Calculated properties

| crystal | symmetry | lab value | method | remark | result |
|---|---|---|---|---|---|
| argyrodite Ag$_{8}$GeS$_{6}$ | - | a = 15.149, b = 7.476, c = 10.589 Å (diffraction, on the paper's own axes) | r2SCANh | - | a 15.190 Å; b lattice parameter 7.501 Å; length of lattice vector c 10.624 Å |
| rock-salt AgF | Fm-3m | zone-centre TO phonon = 176 cm⁻¹ (low temperature) | rev-vdW-DF2 | without LO-TO splitting | highest Γ-point phonon frequency 182 cm-1 |
| L10 FePt | P4/mmm | net moment = 1.7 μB/atom | BEEF-vdW | - | magnetic moment 1.69 μB/atom |
| monoclinic NaSbS2 | C2/c | NaSbS2 (P-1): volume = 23.95 Å³/atom (diffraction) | OFR2 | - | mean atomic volume 23.4 Å³ per atom |